First-principles data

## Ti₃ZrHf₂N₆ (#10), sulfur substitutional on nitrogen (next to 1 Hf, 4 Ti and 1 Zr), doped with 8.33% sulfur
PBE results
density of states within about 0.4 eV of the Fermi energy: 0.388 states/eV per atom

## WNbS₃Se, neutral niobium monovacancy in a sheet, 36-site supercell
PBE results
remark: doubtful
work function φ: 5.84 eV

## ordered Hf₀.₅Zr₀.₅O₂ (#88), (110) facet, 3.5 Å thick layer
r2SCAN results
ionization energy: 6.26 eV

## trigonal Se (P3221), I substituting for Se, 1 in 27
PBE+D2 results
remark: doubtful: it includes the strain energy of another functional's geometry
substitutional energy: 0.52 eV

## CoIrGe₂ (#4), (100) facet, 14.2 Å thick layer
PBE results
remark: doubtful: it includes the strain energy of another functional's geometry
γ_surf: 1.32 J/m²

## ordered GaSe₀.₇₅S₀.₂₅ (#156), neutral selenium monovacancy (site 3 of 3), 32-site supercell
optB88-vdW results
calculated gap between the highest occupied and lowest unoccupied levels: 0.306 eV

## Ta2WS6 (Cm)
vdW-DF-cx results
density of states within about 0.2 eV of the Fermi energy: 0.538 states/eV per atom

## L10 PdNi
r2SCAN results
density of states within about 0.4 eV of the Fermi energy: 1.163 states/eV per atom
spin polarisation of the electronic states near the Fermi level: -73.58 %
maximum atom-resolved spin moment: 0.977 μB

## SnGeSiN4 (Pm), neutral Ge-on-Sn antisite (site 1 of 2), 28-atom cell, from the pure elements
PBE results
remark: doubtful: it includes the strain energy of another functional's geometry
formation energy E_f: -1.46 eV

## TaSiC2 (R3m), B substituting for Si, 1 in 7
MACE-MPA-0 (machine-learned potential) results
substitutional energy: 1.97 eV

## LaAlH6 (R-3m), (11-20) surface, 6.4 Å film
PET-OMAD-S (machine-learned potential) results
γ_surf: 0.24 J/m²

## ZnCo (#191), (10-10) facet, 15.5 Å thick layer
revPBE results
work function φ: 4.14 eV

## GaIn₂As₃ (#119), (100) facet, 4.2 Å thick layer
PET-MAD-S 1.6 (machine-learned potential) results
γ_surf: 0.49 J/m²

## Hf2NiCu (Amm2), (010) surface, 8.1 Å film
PBEsol results
work function φ: 3.70 eV

## NiFeSi₄ (#166), chromium substitutional on iron, 1 of 4 replaced
PBE results
density of states within about 0.4 eV of the Fermi energy: 0.407 states/eV per atom

## ordered Hf₀.₅Ti₀.₅Sb₀.₅P₀.₅ (#186), arsenic substitutional on phosphorus, 1 of 8 replaced
PBE results
lattice parameter a: 3.741 angstrom
cell parameter along the c axis: 12.92 angstrom
average bond length at the dopant site (6 nearest neighbors): 2.605 angstrom
atomic volume change ΔΩ/Ω0: 0.750 %

## BiSbTe3 (R3m), sheet, 2 layers
PBE+D3(BJ) results
remark: doubtful
ionization energy: 4.86 eV

## RuCoNi (P3m1), (11-20) surface, 6.4 Å film
r2SCAN results
remark: doubtful
net spin moment: 1.04 Bohr magnetons per atom

## PdTeSe (P3m1), P substituting for Se, 1 in 9
PBE results
lattice parameter a: 3.952 angstrom
cell parameter along the c axis: 4.968 angstrom
average bond length at the dopant site (3 nearest neighbors): 2.460 angstrom
atomic volume change ΔΩ/Ω0: -0.936 %

## Pb₃As₂O₈ (#5)
PBE results
remark: doubtful: it includes the strain energy of another functional's geometry
formation enthalpy: -1.27 eV/atom
experiment: Pb3As2O8 (phase not stated): formation enthalpy = -1780.2 kJ/mol, or -1.4193 eV/atom (single crystal, 298.15 K)

## ordered Hf₀.₅Zr₀.₅STe (#6)
r2SCAN results
density of states within about 0.4 eV of the Fermi energy: 0.126 states/eV per atom

## ordered Zr₀.₅Ti₀.₅O₂ (#12), fluorine substitutional on oxygen (site 1 of 4), 1 of 24 replaced
LAK results
remark: doubtful: the moment doesn't fit the electron count, so bands are partly filled on this k-mesh
total spin magnetic moment of the cell: 0.589 μB
maximum atom-resolved spin moment: 0.236 μB

## ScGe₂SbTe₅ (#156), lithium substitutional on germanium (site 1 of 2), doped with 12.5% lithium
rVV10 results
lattice parameter a: 4.255 angstrom
cell parameter along the c axis: 17.44 angstrom
average bond length at the dopant site (6 nearest neighbors): 3.013 angstrom
atomic volume change ΔΩ/Ω0: -0.448 %

## Ta₂ScYO₈ (#3)
PBE results
compression modulus: 149 GPa

## Ti3Ni4 (R-3)
PBE results
lattice parameter a: 11.26 angstrom
cell parameter along the c axis: 5.052 angstrom
experiment: a = 11.177, c = 5.058 Å (293 K, diffraction)

## B₃Sb₂As (#44), (100) facet, 7.2 Å thick layer
PBE0@PBE results
electron affinity: 3.89 eV

## ordered SnS₀.₅Se₀.₅ (#26), 2D sheet, thickness 1 layer
rev-vdW-DF2 results
average distance from each atom to its closest neighbor: 2.655 angstrom
thickness t measured between outermost atomic centres: 2.889 angstrom
lattice parameter a: 4.153 angstrom
unit cell dimension b: 4.344 angstrom

## In₄Te₃ (#166), (10-11) facet, 3.7 Å thick layer
r2SCAN results
remark: doubtful
density of states within about 0.2 eV of the Fermi energy: 0.444 states/eV per atom

## ordered TiSi₀.₅Ge₀.₅ (#6), neutral titanium monovacancy (site 6 of 8), pure-element reservoirs, 32-atom supercell
r2SCAN results
remark: doubtful: it includes the strain energy of another functional's geometry
formation energy E_f: 1.62 eV

## InAlO₃ (#161), (11-20) facet, 5.2 Å thick layer
PBEsol results
electron affinity: 4.81 eV

## Ta₂O₅ (#59), (010) facet, 19.5 Å thick layer
PBE results
remark: doubtful: it includes the strain energy of another functional's geometry
γ_surf: 0.60 J/m²

## ordered Sn₀.₅Ge₀.₅O₂ (#65), (010) facet, 10.0 Å thick layer
PW91 results
ionization energy: 7.12 eV